full-Heusler AlFeCo2 / GGA-PBE / atomic volume: 11.6 Å³/atom
Cu (space group P4132) / GGA-PBE / atomic volume: 12.3 Å³/atom; vs measured: Cu (Fm-3m): volume = 11.83 Å³/atom (diffraction)
ordered In0.5Ga0.5As0.5P0.5 (space group Cm) / WC / atomic volume: 24.6 Å³/atom
ordered CuAl0.5Ga0.5O2 (space group P-3m1) / SevenNet-l3i5 (machine-learned potential) / atomic volume: 10.8 Å³/atom